Computed values

formula; space group; case; method; cell volume per atom [A^3/atom]; experimental value
BaPd3Sn; I4mm, tetragonal; -; r2SCAN+rVV10; 22.2; -
Ba7BiTi20O36; P1; -; r2SCAN+U; 12.5; -
Mg3Zn11; P-6m2; -; r2SCAN; 15.7; -
K2NiF4-type barium orthostannate; -; -; r2SCAN; 16.6; volume = 16.17 Å³/atom (diffraction)
ThCuIn; F-43m; -; PBEsol; 23.8; -
Mn4Si7; P-4c2, tetragonal; spin polarisation off; r2SCAN; 11.6; Mn4Si7 (P-4c2): volume = 12.16 Å³/atom (diffraction)
AsTeS2; P1, triclinic; -; r2SCAN; 33.3; -
ε-silver vanadium oxide; -; -; HSE06; 12.3; volume = 12.13 Å³/atom (diffraction)
Nb2Cr2C3; C2/m, monoclinic; -; r2SCAN; 11.1; -
SrHfO3 (strontium hafnate); Cmcm, orthorhombic; -; r2SCAN+rVV10; 13.6; -
Pb4TiO10; P-1, triclinic; -; HSE06; 13.1; -
SrBi2Te4; R-3m, rhombohedral; -; HSE06; 36.5; -
ludwigite-type Ni2CrO2(BO3); -; -; r2SCAN+U; 9.3; -
Th4Pd15Zn; P4/mmm, tetragonal; -; r2SCAN; 17.7; -
Fe14CoGe; Cmmm, orthorhombic; -; r2SCAN; 11.8; -
BiCuTe2; P3m1, trigonal; -; r2SCAN+rVV10; 29.2; -
Tm7Ta8VC16; P-1; -; r2SCAN; 12.4; -
ThNi3B; Imma, orthorhombic; -; r2SCAN+rVV10; 13.8; -
Sc2CBi; P63/mmc; -; r2SCAN+rVV10; 18.6; -
CaSi (calcium monosilicide); Pnma, orthorhombic; spin polarisation off; r2SCAN; 23.6; CaSi (Cmcm): volume = 24.22 Å³/atom (diffraction)
As2Se2S; Pnma, orthorhombic; -; r2SCAN+rVV10; 23.5; -
CuHg2BS4; I-4, tetragonal; -; r2SCAN; 19.2; -
SrGaAs; Pnma, orthorhombic; -; r2SCAN; 26.0; -
HfAl2; Fd-3m, cubic; -; r2SCAN; 17.1; -
Sr8Cu4Mn6O15S4; C2/m, monoclinic; -; r2SCAN+rVV10; 13.8; -
K2ZnSb(SH)S3; P-1, triclinic; -; r2SCAN; 24.8; -
MgPd8Sb2; Immm; -; r2SCAN; 16.6; -
YTaC2; Pnma; -; r2SCAN; 13.9; -
La5In3; I4/mcm; -; r2SCAN+rVV10; 32.5; -
CsErCdTe3; Cmcm, orthorhombic; -; r2SCAN+rVV10; 36.4; volume = 36.59 Å³/atom (293 K, diffraction)
ErCuSb2; P4/nmm, tetragonal; -; r2SCAN+rVV10; 22.0; -
hexagonal Al4SiC4; -; -; r2SCAN; 11.2; volume = 11.20 Å³/atom (298 K, diffraction)